calcite CaCO3 (space group R-3c) / optB88-vdW / cell parameter a 5.021 angstrom / lattice parameter c 16.867 angstrom; vs observed: a = 4.989, c = 17.044 Å (calcite, powder, 300 K, energy-dispersive XRD)
Au / RPBE / cell parameter a 4.199 angstrom; vs observed: a = 4.079 Å (fcc, 298 K, X-ray diffraction)
praseodymium lutetium selenide PrLuSe3 (space group Cmcm) / LAK / cell parameter a 4.085 angstrom / cell length b 13.321 angstrom / lattice parameter c 10.076 angstrom; vs observed: a = 4.005, b = 12.996, c = 9.865 Å (193 K, diffraction, on the paper's own axes)
orthorhombic ZnGeN2 (space group Pna21) / hybrid DFT (HSE06) / cell parameter a 5.451 angstrom / cell length b 6.436 angstrom / lattice parameter c 5.183 angstrom; vs observed: a = 5.467, b = 6.446, c = 5.191 Å (powder XRD, on the paper's own axes)
ZrSiS (space group P4/nmm) / HSEsol / cell parameter a 3.522 angstrom / lattice parameter c 7.975 angstrom; vs observed: a = 3.55, c = 8.07 Å (PbFCl type, X-ray diffraction)
ulexite (NaCaB5O6(OH)6·5H2O) / r2SCAN+rVV10 / cell parameter a 6.563 angstrom / cell length b 8.670 angstrom / lattice parameter c 12.661 angstrom / lattice angle α 105.46 ° / β 90.37 ° / unit cell angle ∠(a, b) 108.47 °
ferruccite (NaBF4) (space group Cmcm) / DFT (r2SCAN) / cell parameter a 6.763 angstrom / cell length b 6.060 angstrom / lattice parameter c 6.755 angstrom; vs observed: a = 6.837, b = 6.262, c = 6.792 Å (diffraction, on the paper's own axes)
Ta5Ge3 (space group I4/mcm) / optB86b-vdW / cell parameter a 6.629 angstrom / lattice parameter c 12.013 angstrom; vs observed: a = 6.6, c = 12.01 Å (α, tetragonal)